Computed values

PBE+rVV10L predicts that a TiO2(001) slab (space group Pnma, #62) (9.1 Å film) has a valence band maximum below the vacuum level of 6.6 eV. When TiO2 (P42/mnm) is measured, the ionisation energy is 7.36 eV (single crystal, (001) face, photoelectron spectroscopy).

DFT (PBE) gives a B2NAs(010) slab (space group C2/m, #12) (5.3 Å film) a γ_surf of 0.7 J/m².

DFT (PBEsol) predicts that a PdNiGeSi(100) slab (space group Pmn21, #31) (5.2 Å film) (remark: doubtful) has a D(E) averaged from about 0.2 eV below to about 0.2 eV above EF of 0.429 states/eV per atom.

revPBE+D3(BJ) predicts that a 2D sheet of AlBP2 has a valence band maximum below the vacuum level of 5.2 eV.